Calculated properties

Calculations on Pb5SSe3Te in R3m with r2SCAN+SOC (remark: doubtful: it includes the strain energy of another functional's geometry) yield a ΔH_f of -0.53 eV/atom.
With HSE06 hybrid DFT, we obtain for TiTa3CN3 in P4mm (remark: doubtful: it includes the strain energy of another functional's geometry) a ΔH_f of -1.09 eV/atom.
Calculations on In3Ga2P2As3 in C2 with PET-MAD-S 1.6 (machine-learned potential) yield a ΔH_f of -0.40 eV/atom.
With HSE06 hybrid DFT, we obtain for Cu3Sb in I4/mmm a ΔH_f of 0.02 eV/atom. Experiment gives Cu3Sb (phase not stated) a formation enthalpy of -2.5 kcal/mol (298 K).
With DFT (PBEsol), we obtain for Pb2Cd2S3Te in Pm a ΔH_f of -0.44 eV/atom.
Calculations on CoLaO3 in R-3c with r2SCAN meta-GGA yield a ΔH_f of -2.55 eV/atom. In experiments on it, the formation enthalpy is -1232 kJ/mol, or -2.554 eV/atom (powder, 298.15 K, acid solution calorimetry).
Calculations on ZnMoTi2 in Fm-3m with DFT-LDA yield a ΔH_f of -0.18 eV/atom.
Calculations on Sn2Al3RuZr3 in P-62m with r2SCAN meta-GGA yield a ΔH_f of -0.56 eV/atom.
With SOGGA, we obtain for BiLaLi2S4 in P2/m (remark: doubtful: it includes the strain energy of another functional's geometry) a ΔH_f of -1.28 eV/atom.
With MS2, we obtain for ScNaTe2 in P-3m1 a ΔH_f of -1.28 eV/atom.
Calculations on Zr3RhGa5 in P-62m with PET-OMat-S (machine-learned potential) yield a ΔH_f of -0.66 eV/atom.
Calculations on Ag3AlB8 in P6/mmm with PET-OMAD-S (machine-learned potential) yield a ΔH_f of 0.35 eV/atom.
With DFT-LDA, we obtain for Sc3Au2Zn in P4/mmm a ΔH_f of -0.70 eV/atom.
With optB88-vdW, we obtain for Ga2BiLaO6 in Imm2 a ΔH_f of -2.32 eV/atom.
Calculations on HgCP2 in P21/c with rVV10 yield a ΔH_f of 0.56 eV/atom.
Calculations on RuWSiGe3 in Amm2 with HSE06 hybrid DFT (remark: doubtful: it includes the strain energy of another functional's geometry) yield a ΔH_f of 0.00 eV/atom.